DFT results

SOGGA11 run on Zr3TiC2In2 (P3m1) finished: mean atomic volume = 18.1 Å³/atom
PET-OMAD-S (machine-learned potential) run on Ti3SiB (Cmcm), at 4 GPa finished: mean atomic volume = 13.5 Å³/atom
rigid-ion Morse (force field) run on rutile SnO2, -1.5% biaxial strain in the (100) plane finished: mean atomic volume = 11.8 Å³/atom [experiment: unstrained SnO2 (P42/mnm): volume = 11.91 Å³/atom (diffraction)]
PET-MAD-S 1.6 (machine-learned potential) run on CsMg2Cd2As3 (Pmmm) finished: mean atomic volume = 27.3 Å³/atom
rVV10 run on Ta2Re2S3Te5 (P3m1) finished: mean atomic volume = 24.1 Å³/atom
HSE06 run on alpha2-Ti3Al, +1% biaxial strain in the (11-20) plane finished: mean atomic volume = 16.6 Å³/atom [experiment: unstrained Ti3Al (P63/mmc): volume = 16.72 Å³/atom (300 K, diffraction)]
GGA-PBEsol run on TaCoGe (F-43m) finished: mean atomic volume = 15.0 Å³/atom
GGA-PBEsol run on MoSbF6 (P3) (remark: not the ground state) finished: mean atomic volume = 16.1 Å³/atom